Computed values

formula & space group & system & theory & remark & average volume per atom [Å3/atom] & expt. \\
\hline
TaNb$_3$Ga$_2$B$_2$ & Cm, No. 8 & - & HISS & - & 14.8 & - \\
Cu$_2$SiSe$_3$ & Imm2, No. 44 & - & r2SCAN & - & 20.7 & - \\
scheelite-type ScVO$_4$ & - & -1% biaxial strain in the (110) plane & PBEsol & - & 10.2 & unstrained ScVO4 (I41/amd): volume 11.79 Å³/atom (296 K, diffraction) \\
InGa$_3$Te$_3$S & P3m1, No. 156 & at 0.5 GPa & MACE-MPA-0+D3(BJ) (machine-learned potential) & - & 28.5 & - \\
Ti$_2$AgPtGa$_2$ & P$\bar{6}$m2, No. 187 & - & SevenNet-l3i5 (machine-learned potential) & - & 16.0 & - \\
MgCd2ZnS4 & Pm & - & PBEsol & - & 22.7 & - \\
Li$_2$H$_6$PtO$_6$ & P$\bar{3}$, No. 147 & -0.75% biaxial strain in the (0001) plane & rVV10 & - & 7.5 & - \\
Ca$_2$VO$_3$ & Immm, No. 71 & +0.8% uniaxial strain along [010] & PET-OMat-S (machine-learned potential) & - & 12.9 & - \\
RbKNa2Se2 & P4mm & - & PBEsol & - & 29.4 & - \\
ScNiF$_6$ & R$\bar{3}$, No. 148 & at 3 GPa & r2SCAN+rVV10 & - & 11.4 & - \\
BaCu$_4$As$_2$ & Cmmm, No. 65 & - & PBEsol & - & 17.7 & BaCu4As2 (R-3m): volume 18.09 Å³/atom (diffraction) \\
Ag8SF6 & R-3 & - & PBEsol & - & 15.5 & - \\
ZrAuGa & F$\bar{4}$3m, No. 216 & - & r2SCAN+rVV10 & - & 20.3 & - \\
MgV$_2$O$_6$ & C2/m, No. 12 & -3.6% uniaxial strain along [100] & PBEsol & doubtful: a label or description may not fit the structure that was computed & 12.7 & unstrained MgV2O6 (C2/m): volume 11.28 Å³/atom (diffraction) \\
BaIn2Se2Te2 & Cccm & - & r2SCAN & - & 35.9 & - \\
TiPdGe & P$\bar{6}$2m, No. 189 & +1.2% biaxial strain in the (0001) plane & LDA & - & 15.0 & unstrained TiPdGe (P-62m): volume 15.52 Å³/atom (293 K, diffraction) \\